HSE06 run on monoclinic Bi1 Cs5 O5 in No. 8 finished: computed electronic band gap = 2.53 eV
HSE06 run on tetragonal Br4 Cl1 Rb1 Sr2 in No. 140 finished: computed electronic band gap = 5.86 eV
DD-RSH-CAM with spin-orbit coupling run on cubic Bi1 Br1 H2 Na6 in No. 225 finished: computed electronic band gap = 2.38 eV
GW (G₀W₀@r2SCAN) run on tetragonal Mg1 O12 S3 Zn2 in No. 82 finished: computed electronic band gap = 8.76 eV
HSE06 run on triclinic K6 P3 Tl1 in No. 1 finished: computed electronic band gap = 1.44 eV
r2SCAN+rVV10 run on FeTaO4 in P-421m finished: computed electronic band gap = 1.82 eV
HSE06 run on tetragonal Au2 Hg1 Si1 Te4 in No. 82 finished: computed electronic band gap = 0.18 eV
r2SCAN+U run on monoclinic Cs2 Ni1 O4 in No. 12 finished: computed electronic band gap = 0.87 eV
HSE06 run on cubic Bi1 Cs2 F6 Rb1 in No. 225 finished: computed electronic band gap = 6.10 eV
r2SCAN run on monoclinic B2 Ni4 Sc1 in No. 15 finished: computed electronic band gap = 0.00 eV
GW (G₀W₀@r2SCAN) run on tetragonal Cl4 Mo1 O1 in No. 79 finished: computed electronic band gap = 2.74 eV
HSE06 run on triclinic Au2 Cl6 Lu1 Na1 in No. 2 finished: computed electronic band gap = 3.58 eV
G0W0 with spin-orbit coupling run on triclinic Bi2 O7 Si2 in No. 2 finished: computed electronic band gap = 5.15 eV
HSE06 run on tetragonal Ag2 Ba1 O4 Si1 in No. 121 finished: computed electronic band gap = 2.07 eV
HSE06 run on orthorhombic Au2 Pb1 S1 Se1 in No. 19 finished: computed electronic band gap = 1.48 eV
HSE06 with spin-orbit coupling run on trigonal Ge2Sb2Te5 finished: computed electronic band gap = 0.32 eV; vs lab value: optical gap 0.5 eV (hexagonal)
DD-r2SCANH with spin-orbit coupling run on rhombohedral Ag1 F6 Pa1 in No. 166 finished: computed electronic band gap = 7.64 eV
r2SCAN+rVV10 run on HBr3 in P21 finished: computed electronic band gap = 2.21 eV
HSE06 run on trigonal Rh1 S6 Sn2 Tl1 in No. 162 finished: computed electronic band gap = 1.95 eV
HSE06 run on orthorhombic Cs2 Rb1 S4 Ta1 in No. 19 finished: computed electronic band gap = 3.91 eV
r2SCAN run on YSnAsP in P4/nmm finished: computed electronic band gap = 0.00 eV
r2SCAN run on tetragonal Hg1 O6 P1 Pa1 in No. 129, non-spin-polarized finished: computed electronic band gap = 3.65 eV
DD-r2SCANH with spin-orbit coupling run on tetragonal Li4 Lu3 O8 Y1 in No. 115 finished: computed electronic band gap = 7.21 eV
HSE06 run on triclinic H1 Li1 O1 in No. 1 finished: computed electronic band gap = 6.53 eV
r2SCANh run on CaZnOS in R3m finished: computed electronic band gap = 3.91 eV; vs lab value: CaZnOS (P63mc): optical gap 4.5 eV (the peak of the host exciton's band, not its onset, at 10 K, by luminescence excitation spectroscopy, on a powder)
r2SCANh run on triclinic Al2 Mg7 O10 in No. 2 finished: computed electronic band gap = 6.51 eV
HSE06 run on triclinic Ag1 Au1 Hg2 O4 in No. 2 finished: computed electronic band gap = 1.71 eV
HSE06 run on In4As2Se3 in P3m1 finished: computed electronic band gap = 0.39 eV
an optimally tuned hybrid with spin-orbit coupling run on orthorhombic Br1 Sc1 Se1 in No. 59 finished: computed electronic band gap = 2.86 eV
r2SCAN run on AgSnTe2 in I41/amd finished: computed electronic band gap = 0.00 eV
PBEsol run on SrIr3Ga2 in P6/mmm finished: computed electronic band gap = 0.00 eV
r2SCANh run on Ca2RuH4 in I4/mmm finished: computed electronic band gap = 0.47 eV